berndtite (SnS$_2$) (No. 164) (sheared by +4.5% between the [11$\bar{2}$0] and [1$\bar{1}$00] axes) was studied in r²SCAN+D3(BJ), where its mean distance to the closest neighbouring atom equals 2.538 Å, its minimum first-shell coordination distance d$_{min}$ of S equals 2.538 Å and its maximum first-shell bond length around sulfur equals 2.601 Å.

V$_2$CuC (No. 160) (lattice fixed to that of V$_2$RhC) was studied in SOGGA, where its density of states within about 0.2 eV of the Fermi energy equals 0.918 states/eV per atom and its mean magnitude of the group velocity on the Fermi surface equals 2.325 10⁵ m/s.

Within DFT (r2SCAN), HfZrMoRh (P4mm) (at 3 GPa) is found to have a V/N of 17.5 Å3/atom.

Within PET-MAD-S 1.6+D3(BJ) (machine-learned potential), LiRhSe$_2$ (No. 160) is found to have a V/N of 19.2 Å3/atom.

Within r²SCAN+rVV10, W$_2$O$_2$I$_5$Br$_3$ (No. 1) is found to have a density of 5.994 g/cm³, a mean distance to the closest neighbouring atom of 2.364 Å, a unit cell dimension a of 7.059 Å, a unit-cell parameter b of 7.109 Å, a lattice parameter c of 7.551 Å and an average Br nearest-neighbor distance of 2.476 Å.

Within SCAN+rVV10, HfZrRu$_2$P$_2$ (No. 115) is found to have a V/N of 17.3 Å3/atom.

Within hybrid DFT (HSE06), MoTiSi3C5 (P3m1) is found to have a calculated energy gap of 0.00 eV.

NaBeAs (No. 187) was studied in HLE17, where its hole effective mass m$_h$* harmonically averaged over directions equals 0.645 m_e.

Ca$_2$La$_4$Pb$_2$ON (No. 139) was studied in PET-OMat-S (machine-learned potential), where its bulk modulus B$_0$ equals 59 GPa.

Within DFT (LDA), Cd$_3$SnTe$_4$ (No. 121) (lattice fixed to that of Zn$_3$SnTe$_4$) (remark: without LO-TO splitting) is found to have a maximum zone-center phonon frequency (no LO-TO splitting) of 204 1/cm.

NaScCuAgCl$_6$ (No. 146) was studied in MACE-MPA-0 (machine-learned potential), where its E$_f$ equals -1.48 eV atom⁻¹.

Experiment gives unstrained MgTiO3 (R-3) a volume of 10.25 Å³/atom (diffraction). LiNbO3-type MgTiO$_3$ (-1% biaxial strain parallel to (10$\bar{1}$0)) was studied in DFT (r2SCAN), where its V/N equals 10.1 Å3/atom.